{"compound": "NaCaSiO3(OH)", "space_group": "P2_1, no. 4", "system": "holes in the valence band", "method": "r2SCAN+SOC", "remark": "The holes are so heavy that they may hop rather than move in bands, which the calculation assumes", "S at carrier concentration 1e+18 cm⁻³ and T = 900 K [μV K⁻¹]": 851, "S at carrier concentration 1e+19 cm⁻³ and T = 900 K [μV K⁻¹]": 652, "S at carrier concentration 1e+20 cm⁻³ and T = 900 K [μV K⁻¹]": 454, "S at carrier concentration 1e+21 cm⁻³ and T = 900 K [μV K⁻¹]": 255}
{"compound": "La2GaSbO7", "space_group": "Imma, no. 74", "method": "r2SCAN", "one-dimensional r.m.s. amplitude of vibration of lanthanum atoms at 298 K [Å]": 0.079, "one-dimensional r.m.s. amplitude of vibration of gallium atoms at 298 K [Å]": 0.069, "one-dimensional r.m.s. amplitude of vibration of antimony atoms at 298 K [Å]": 0.053, "one-dimensional r.m.s. amplitude of vibration of oxygen atoms at 298 K [Å]": 0.076}
{"compound": "SrZrF6", "space_group": "Cmme, no. 67", "method": "r2SCAN", "calculated minimum direct energy gap [eV]": 7.19}
{"compound": "ordered Cd0.5Zn0.5Se0.5S0.5", "space_group": "R3m, no. 160", "method": "r2SCAN", "Zn–S nearest-neighbor distance [Å]": 2.43, "Zn–Se nearest-neighbor distance [Å]": 2.44, "Cd–S nearest-neighbor distance [Å]": 2.53}
{"compound": "GaGeSe3", "space_group": "P-31m, no. 162", "method": "r2SCAN+rVV10", "root-mean-square displacement of gallium along the c axis at 298 K [Å]": 0.165, "rms vibrational amplitude of gallium in a direction perpendicular to c at 298 K [Å]": 0.107, "root-mean-square displacement of germanium along the c axis at 298 K [Å]": 0.137, "rms vibrational amplitude of germanium in a direction perpendicular to c at 298 K [Å]": 0.089, "root-mean-square displacement of selenium along the c axis at 298 K [Å]": 0.138, "rms vibrational amplitude of selenium in a direction perpendicular to c at 298 K [Å]": 0.098}
{"compound": "NiN2Se2", "space_group": "C2/m, no. 12", "system": "conduction-band electrons", "method": "HSE06+SOC", "S at carrier concentration 1e+18 cm⁻³ and T = 900 K [μV K⁻¹]": -53, "S at carrier concentration 1e+19 cm⁻³ and T = 900 K [μV K⁻¹]": -80, "S at carrier concentration 1e+20 cm⁻³ and T = 900 K [μV K⁻¹]": -261, "S at carrier concentration 1e+21 cm⁻³ and T = 900 K [μV K⁻¹]": -201}
{"compound": "SrC2-II", "space_group": "C2/c, no. 15", "method": "r2SCAN", "remark": "without LO-TO splitting", "highest Γ-point phonon frequency [cm-1]": 1916, "observed": "SrC2 (I4/mmm): highest zone-centre phonon = 1852 cm⁻¹ (Raman)"}
{"compound": "YInO3", "space_group": "P6_3/mmc, no. 194", "method": "HSE06", "high-frequency dielectric constant": 3.76, "refractive index": 1.94, "Δn": 0.012, "normal-incidence reflectance below the band gap": 0.102, "high-frequency polarizability α∞ [Å³ per formula unit]": 8.08}
{"compound": "orthorhombic Ni3(AsO4)2", "system": "temp. 600 K", "method": "r2SCAN+U", "phonon frequency below which 50% of the heat is carried [cm-1]": 77, "phonon frequency below which 90% of the heat is carried [cm-1]": 166}
{"compound": "Pd3S", "space_group": "Cmcm, no. 63", "method": "r2SCAN", "remark": "without LO-TO splitting", "highest Γ-point phonon frequency [cm-1]": 360}
{"compound": "Ni3B7O13I", "space_group": "F-43c, no. 219", "method": "r2SCAN+U and HSE06", "wavenumber of the highest-lying longitudinal polar phonon [cm-1]": 1245}
{"compound": "Li6ZnO4", "space_group": "P4_2/nmc, no. 137", "method": "r2SCAN", "remark": "without LO-TO splitting", "highest Γ-point phonon frequency [cm-1]": 696}
{"compound": "Fe2MnAl", "space_group": "I4mm, no. 107", "method": "r2SCAN", "αV/3 at 100 K [ppm/°C]": 6.8, "αV/3 at 200 K [ppm/°C]": 11.3, "αV/3 at 300 K [ppm/°C]": 12.8, "αV/3 at 400 K [ppm/°C]": 13.3, "αV/3 at 500 K [ppm/°C]": 13.6, "αV/3 at 700 K [ppm/°C]": 13.9}
{"compound": "Rb2PtS2", "space_group": "Immm, no. 71", "system": "temp. 300 K", "method": "r2SCAN+rVV10", "median vg of heat-carrying phonons along the κ_max direction [km s⁻¹]": 2.2, "τ_median of heat carriers along the axis of largest κ [ps]": 8.6}
{"compound": "RhSnS", "space_group": "P2_1/c, no. 14", "method": "r2SCAN+SOC", "remark": "The undoped crystal's own electrons and holes change the coefficient by 10 μV/K or more up to 10¹⁸ per cm³ at 300 K, up to 10¹⁹ at 600 K and up to 10²⁰ at 900 K, and the second set's often at heavier doping and lower temperature too. Those values hang on the gap, and on giving electrons and holes the same relaxation time. r2SCAN usually makes a gap too narrow. HSE06 gives these bands a gap of 0.53 eV", "Seebeck coefficient along the most conductive principal axis at 300 K without doping [μV K⁻¹]": 321, "Seebeck coefficient along the most conductive principal axis at 600 K without doping [μV K⁻¹]": 192, "Seebeck coefficient along the most conductive principal axis at 900 K without doping [μV K⁻¹]": 140, "undoped Seebeck coefficient along the second-best conducting direction at 300 K [μV K⁻¹]": 392, "undoped Seebeck coefficient along the second-best conducting direction at 600 K [μV K⁻¹]": 232, "undoped Seebeck coefficient along the second-best conducting direction at 900 K [μV K⁻¹]": 165}
{"compound": "KSn2Cl5", "space_group": "I4/mcm, no. 140", "method": "r2SCAN+rVV10", "one-dimensional r.m.s. amplitude of vibration of potassium atoms at 0 K [Å]": 0.072, "one-dimensional r.m.s. amplitude of vibration of tin atoms at 0 K [Å]": 0.052, "one-dimensional r.m.s. amplitude of vibration of chlorine atoms at 0 K [Å]": 0.066}